Calculated properties

| crystal | symmetry | case | measured | theory | remark | result |
|---|---|---|---|---|---|---|
| NaSn<sub>2</sub> | Fmmm, #69 | - | NaSn2 (phase not stated): formation enthalpy = -20 kcal/mol (298 K) | PBEsol | - | formation energy -0.13 eV per atom |
| RbMnH3 | Pm-3m | - | - | PBEsol | - | lattice constant a 3.983 Å; density 3.768 g/cm³; mean distance to the nearest neighbour 2.157 Å |
| ordered Ge<sub>2.5</sub>Si<sub>0.5</sub>N<sub>4</sub> | R-3m, #166 | - | - | PBEsol | - | static dielectric constant 14.8 |
| Ba<sub>2</sub>SrTi<sub>3</sub>O<sub>9</sub> | P-3m1, #164 | uniaxially strained by -2% along [11-20] | - | PBE | - | electron effective mass 0.58 electron masses |
| Au | Im-3m | - | Au (Fm-3m): volume = 16.88 Å³/atom (293 K, diffraction) | PBE | - | volume 18.0 Å³ per atom |
| Co<sub>3</sub>Pt<sub>2</sub>Pd | P4/mmm, #123 | uniaxially strained by -1.6% along [110] | - | PBEsol | - | magnetic moment 1.10 μB per atom |
| TaRuCo<sub>2</sub> | P4/mmm, #123 | - | - | PET-OMat-S (machine-learned potential) | - | bulk modulus 236 GPa |
| InTe | Fm-3m | at 3 GPa | - | PBE | - | density of states within about 0.2 eV of the Fermi level 0.460 states/eV per atom |
| InGaAlP<sub>3</sub> | Imm2, #44 | - | - | PBE | without LO-TO splitting | highest zone-center phonon 416 cm⁻¹ |
| MgZn<sub>2</sub>S<sub>3</sub> | P3m1, #156 | (0001) in-plane biaxial strain of +3% | - | PBE0 | - | calculated band gap 4.12 eV |
| ordered InAs<sub>0.25</sub>Sb<sub>0.75</sub> | Amm2, #38 | - | - | PBEsol | - | volume 33.0 Å³ per atom |
| Co<sub>5</sub>Al<sub>2</sub>Cu | P3m1, #156 | - | - | PBEsol | - | formation energy -0.06 eV per atom |
| SnSi5C3Ge3 | P3m1 | - | - | PBE | - | lattice constant a 3.591 Å; lattice constant c 18.08 Å; density 4.220 g/cm³; mean distance to the nearest neighbour 2.087 Å |
| Ca<sub>4</sub>Mn<sub>2</sub>O<sub>7</sub> | Cmce, #64 | - | - | r2SCAN | - | largest spin moment on one atom 3.520 μB |
| CdSi<sub>2</sub> | R-3m, #166 | - | - | PBEsol | - | density 4.675 g/cm³; mean distance to the nearest neighbour 2.557 Å; lattice constant a 3.733 Å; lattice constant c 14.89 Å; mean distance from the Cd site to its 8 nearest neighbours 2.943 Å |
| GaAl4As5 | I-4 | - | - | PET-OMAD-S+D3(BJ) (machine-learned potential) | - | shear modulus (Hill average) 36.51 GPa; Young's modulus (Hill average) 93.60 GPa |
| PbZnSeTe | R3m | at 2 GPa | - | PBEsol | - | volume 24.4 Å³ per atom |
| MnSiCl<sub>6</sub> | R3, #146 | - | - | LDA | - | calculated band gap 1.25 eV |
| MnCo<sub>4</sub>Ni<sub>3</sub> | P-4m2, #115 | +1.6% biaxial strain parallel to (100), zero out-of-plane strain | - | PET-OMat-S (machine-learned potential) | - | energy relative to the unstrained cell 6.317 meV/atom; mean in-plane stress, positive in tension 5.674 GPa |
| PbO | - | nanosheet, uniaxial strain ε<sub>xx</sub> = +0.5%, x ∥ shortest lattice vector | - | r2SCAN | - | lowest optical phonon at the zone centre (negative if imaginary) 52.49 cm⁻¹ |
| Lu<sub>2</sub>Si<sub>2</sub>O<sub>7</sub> | C2/m, #12 | - | - | CHGNet 0.3.0 (machine-learned potential) | - | bulk modulus 145 GPa |
| ScNbN<sub>2</sub>I<sub>2</sub> | P-6m2, #187 | uniaxially strained by -1.5% along [0001] | - | PBE+D3(BJ) | - | mean transverse strain 0.207 % |
| CoMoGe<sub>2</sub> | P2<sub>1</sub>, #4 | - | - | PBEsol | - | lattice constant a 4.816 Å; lattice constant b 4.712 Å; lattice constant c 4.843 Å; density 9.070 g/cm³; mean distance to the nearest neighbour 2.406 Å; β of the conventional cell 90.27 ° |
| CdPb5O6 | - | sheet, -0.5% uniaxial strain in its plane, at right angles to a shortest lattice vector | - | revPBE | - | ionization energy 4.20 eV |